RhNiCuGa (No. 216) by PBEsol → atomic volume 12.2 Å^3/atom
LuZrZn6 (No. 187) by PBEsol → atomic volume 16.2 Å^3/atom
KGdTe2 (No. 166), +1.6% uniaxial strain along [0001] by PET-OMat-S (machine-learned potential) → atomic volume 37.4 Å^3/atom [experiment: unstrained KGdTe2 (R-3m): volume = 35.66 Å³/atom (diffraction)]
Y6P3Te2S (No. 12) by PBEsol → atomic volume 23.8 Å^3/atom
Cd2ZnSTe2 (No. 119) by r2SCAN → atomic volume 29.5 Å^3/atom
Al3As2Sb (No. 156), -1% biaxial strain in the (0001) plane by MS2 → atomic volume 24.6 Å^3/atom
ScAgGa (No. 187), +0.75% uniaxial strain along [1-100] by mBEEF → atomic volume 18.8 Å^3/atom
LiNbF6 (No. 12) by PBEsol → atomic volume 15.0 Å^3/atom
Nb2VC3 (No. 164) by revTPSS → atomic volume 10.5 Å^3/atom
Ti4CO (No. 10) by WC → atomic volume 12.4 Å^3/atom
Ba3Mg3Sb2AsH3 (No. 146) by WC → atomic volume 23.6 Å^3/atom
Hf3Al2B4 (No. 155) by HSE06 → atomic volume 12.4 Å^3/atom
TlCoCl3 (No. 194) by PET-OMat-S (machine-learned potential) → atomic volume 25.1 Å^3/atom
zinc-blende ZnS (No. 216) by r2SCAN → atomic volume 19.6 Å^3/atom [experiment: volume = 19.09 Å³/atom (diffraction)]
La4InAgS8 (F-43m) by HSE06 → atomic volume 28.8 Å^3/atom
kesterite Ag2ZnSnTe4 by PET-OMat-S (machine-learned potential) → atomic volume 33.1 Å^3/atom
HfNb (No. 65) by LDA → atomic volume 18.6 Å^3/atom
BaIn2Ga2 (I4/mmm), at 2 GPa by MS1 → atomic volume 24.9 Å^3/atom
V3TaN (No. 221) by SG4 → atomic volume 12.4 Å^3/atom
CoPt3 (No. 221), -1.5% biaxial strain in the (001) plane by r2SCAN → atomic volume 14.3 Å^3/atom [experiment: unstrained CoPt3 (Pm-3m): volume = 14.06 Å³/atom (diffraction)]
Ti3Zn2Ga (No. 164) by PBEsol → atomic volume 15.0 Å^3/atom
Mo6CuAl (No. 200) by HSE12s → atomic volume 14.6 Å^3/atom
Mg2SnGeP4 (I-4) by PBEsol → atomic volume 23.4 Å^3/atom
Ba3HfSn2O9 (No. 164) by vdW-DF-cx → atomic volume 14.5 Å^3/atom